DFT results

According to PET-OMat-S (machine-learned potential), the (010) surface of InGa2Al3N6 [Cm] (4.8 Å film) has a surface formation energy of 1.94 J m-2.
According to vdW-DF-cx, the (010) surface of TiSiO4 [Cmmm] (9.4 Å film) has a surface formation energy of 1.61 J m-2.
At the DFT (PBE) level, Mn2P2As3Br2Cl [Cm] (remark: doubtful: it includes the strain energy of another functional's geometry) shows a heat of formation of -0.21 eV atom⁻¹.
According to r2SCAN meta-GGA, the (110) surface of YPtBi [F-43m] (11.9 Å film) has an ionization potential of 3.66 eV.
At the DFT (PBE) level, Ti$_{2}$Co$_{3}$Ga [P6$_{3}$/mmc, #194] shows a calculated density of 7.373 g/cm^3, a mean distance to the closest neighbouring atom of 2.458 Å, an a-axis lattice constant of 4.874 Å, a cell length c of 7.493 Å and an average distance between Co and its 12 nearest neighbours of 2.597 Å.
At the DFT (PBEsol) level, In$_{3}$Ga$_{3}$Sb$_{2}$As$_{4}$ [Cm, #8] shows an average distance between Sb and its 4 nearest neighbours of 2.716 Å and an average distance between As and its 4 nearest neighbours of 2.562 Å.
According to HSE03, a two-dimensional (2D) nanosheet of ZrTiTe$_{2}$Se$_{2}$ (remark: doubtful: the step to a band edge, which was taken from another method's bands, may not hold here) has a calculated energy gap of 0.00 eV.
According to DFT (PBEsol), Mg-site Al (AlMg) in SrMg$_{2}$Sb$_{2}$ [P$\bar{3}$m1, #164] (1 in 12) has a substitution energy E$_{sub}$ of 1.41 eV.
At the DFT (PBE) level, a (001)-oriented surface of Ru$_{2}$GeSi [P2$_{1}$, #4] (9.5 Å film) (remark: doubtful: it includes the strain energy of another functional's geometry) shows a surface formation energy of 2.06 J m-2.
At the DFT (PBEsol) level, a (100)-oriented surface of TaWGe$_{2}$Si$_{2}$ [C2/m, #12] (8.2 Å film) shows a work function φ of 4.37 eV.
At the r2SCAN meta-GGA level, a (11$\bar{2}$0)-oriented surface of Cd$_{2}$Hg$_{2}$SeTe$_{3}$ [R3m, #160] (4.6 Å film) shows a mean distance to the closest neighbouring atom of 2.700 Å, a geometric slab thickness excluding atomic radii of 2.901 Å and a minimum atomic pair distance r$_{min}$ of 2.589 Å.
At the DFT (PBE) level, a (001)-oriented surface of rock salt yttrium monoantimonide [Fm$\bar{3}$m, #225] (6.1 Å film) (remark: doubtful: it includes the strain energy of another functional's geometry) shows a surface formation energy of 0.53 J m-2.
At the DFT (PBEsol) level, the (110) surface of γ-TiAl [P4/mmm] (8.0 Å film) shows a surface formation energy of 1.84 J m-2.
According to r2SCAN meta-GGA, a (110)-oriented surface of aluminium nitride [Fm$\bar{3}$m, #225] (22.9 Å film) has an electron affinity of 3.11 eV. In experiments on AlN (wurtzite, P63mc), the electron affinity is 1.9 eV (298 K).
According to DFT (PBE), a (11$\bar{2}$0)-oriented surface of InGaPSb [R3m, #160] (6.4 Å film) has an electron affinity of 4.65 eV.
At the SevenNet-0 (machine-learned potential) level, Co$_{3}$NiCu$_{2}$ [C2/m, #12] shows a heat of formation of 0.11 eV atom⁻¹.
At the DFT (PBEsol) level, a (100)-oriented surface of D022 NbNi$_{3}$ (7.2 Å film) shows a work function φ of 4.63 eV.
At the PBE+D3(BJ) level, a (11$\bar{2}$0)-oriented surface of CsKBr$_{2}$ [P$\bar{3}$m1, #164] (4.7 Å film) shows a calculated energy gap of 4.35 eV.
At the DFT (PBEsol) level, a (10$\bar{1}$0)-oriented surface of NbMo$_{2}$ [P$\bar{3}$m1, #164] (7.7 Å film) shows a surface formation energy of 3.20 J m-2.
At the r2SCAN meta-GGA level, a (100)-oriented surface of BaNiS$_{2}$ [P4/nmm, #129] (10.8 Å film) (remark: doubtful: it includes the strain energy of another functional's geometry) shows a surface formation energy of 0.70 J m-2.
According to r2SCAN meta-GGA, a neutral Hf-on-Mg antisite (4-fold site) in Mg4HfZrO8 [C2/m] (28-atom cell) has a mean outward displacement of first-shell atoms from the defect site of -0.054 Å and a maximum host-atom displacement of 0.209 Å.
At the DFT (PBEsol) level, a (11$\bar{2}$0)-oriented surface of TiCrC$_{2}$ [R$\bar{3}$m, #166] (8.8 Å film) (remark: doubtful) shows a D(E) averaged from about 0.2 eV below to about 0.2 eV above E$_{F}$ of 0.454 states/eV per atom.
At the DFT (PBE) level, Co substituting for Pt in PtAs2 [Pa-3] (1 in 8) (remark: doubtful) shows a substitution energy E$_{sub}$ of 0.91 eV.
According to WC, the (100) surface of PdSeS [Pca21] (8.7 Å film) (remark: doubtful: it includes the strain energy of another functional's geometry) has a surface formation energy of 0.65 J m-2.
According to DFT (PBEsol), MnFe2Si [Fm-3m] has an atomic volume of 10.6 Å³ per atom. Experimentally, MnFe2Si (Fm-3m) has a volume of 10.92 Å³/atom (diffraction).
According to DFT (PBE), Hf-site W (WHf) in HfTiSi$_{4}$ [F222, #22] (1 in 6) has an a-axis lattice constant of 4.911 Å, a lattice parameter b of 8.433 Å, a cell length c of 8.728 Å, a mean distance between the dopant and its 10 nearest neighbours of 2.700 Å and a relative change in volume per atom of -1.730 %.
At the PW91 level, a (110)-oriented surface of Ga$_{2}$PAs [Pmc2$_{1}$, #26] (6.9 Å film) shows a calculated E$_{g}$^dir of 1.410 eV. Experiment gives GaP0.5As0.5 (alloy, F-43m) a smallest direct gap of 2.04 eV (polycrystal, 1e+17 carriers per cm³, 300 K, electroreflectance).
According to DFT (PBE), Pb$_{3}$STe$_{2}$ [P$\bar{3}$m1, #164] has a heat of formation of -0.44 eV atom⁻¹.
At the DFT (PBE) level, a (101)-oriented surface of Zr$_{2}$Al [I4/mcm, #140] (4.2 Å film) shows a D(E) averaged from about 0.2 eV below to about 0.2 eV above E$_{F}$ of 1.490 states/eV per atom.
According to SCC-DFTB (tight binding), the (111) surface of Ag [Fm-3m] (16.8 Å film) has a D(E) averaged from about 0.2 eV below to about 0.2 eV above E$_{F}$ of 0.335 states/eV per atom.
According to DFT (PBE), the (11-20) surface of BaAl2P2 [P63/mmc] (4.0 Å film) has an ionization potential of 3.18 eV.
According to RPBE, the (100) surface of ZrCuSi2 [P4/nmm] (3.7 Å film) has a work function φ of 4.47 eV.